DFT results

Within HSE12, Ta7Fe (space group I4/mmm, tetragonal) is found to have a computed band gap of 0.00 eV. Within r2SCAN, InGa6P4Sb3 (space group Cm, monoclinic) (+1% [010] uniaxial strain) is found to have a computed band gap of 0.42 eV. IrCoIn2 (space group P4/mmm, tetragonal) was studied in TASK, where its computed band gap equals 0.00 eV. Within r²SCAN+D3(BJ), Mo2ReS4Se2 (space group Cm) (at 1 GPa) is found to have a computed band gap of 0.00 eV. C4H8N10O8 (space group P-1, triclinic) ((010) biaxial strain, ε = -1.6%) was studied in ωB97X, where its computed band gap equals 8.56 eV. Within MS-B86bl, ScTaMoIr (space group F-43m, cubic) (in the unit cell of TiTaMoIr) is found to have a computed band gap of 0.00 eV. Within HSE06, MnAl2TiO6 (space group R3) (-0.5% biaxial strain in the (0001) plane) (remark: not the ground state) is found to have a computed band gap of 3.38 eV. Within r2SCAN, W2Ru2Cu3Ni (space group Pmmm, orthorhombic) is found to have a computed band gap of 0.00 eV. Within PBEsol, Fe6PtPdMn2 (space group P4mm, tetragonal) (remark: doubtful) is found to have a computed band gap of 0.00 eV. Within PBEsol, V2MoC2 (space group Cmc21) (on the lattice of V2CrC2) is found to have a computed band gap of 0.00 eV. 2H-GaS ([11-20], [1-100] shear strain component = +2.25%) was studied in LC-ωPBE, where its computed band gap equals 7.03 eV. In experiments on unstrained GaS (hexagonal, P63/mmc), the band gap is 2.59 eV (indirect). wurtzite InP (-2.4% (10-10) biaxial strain, out-of-plane dimension fixed) was studied in HSE06, where its computed band gap equals 1.74 eV. In the lab, InP (P63mc) shows a band gap of 1.42 eV (nanostructure, 300 K, photoluminescence).